First-principles data

Calculations on ZnRu2W (#123) with LDA yield a cell volume per atom of 13.6 Å³/atom.

With HSE06, we obtain for TiZr2CrN4 (R3m) a cell volume per atom of 10.5 Å³/atom.

With r²SCAN+D3(BJ), we obtain for C11H8BrN3O (#2) (pressure: 1 GPa) a cell volume per atom of 9.8 Å³/atom. In experiments on C11H8BrN3O (P-1) at ambient pressure, the volume is 10.68 Å³/atom (120 K, diffraction).

With SevenNet-l3i5 (machine-learned potential), we obtain for InB5AsSb5 (#156) a cell volume per atom of 19.8 Å³/atom.

With r2SCAN, we obtain for NiPd2CoSi4 (#6) (biaxial ε∥ = -2%, (001) plane) a cell volume per atom of 12.9 Å³/atom.

With r2SCAN, we obtain for AlPt7 (#225) a cell volume per atom of 15.1 Å³/atom.

Calculations on CuBS2 (#122) with r2SCAN yield a cell volume per atom of 14.0 Å³/atom.

With rVV10, we obtain for HfVSeTe3 (Pm) a cell volume per atom of 27.6 Å³/atom.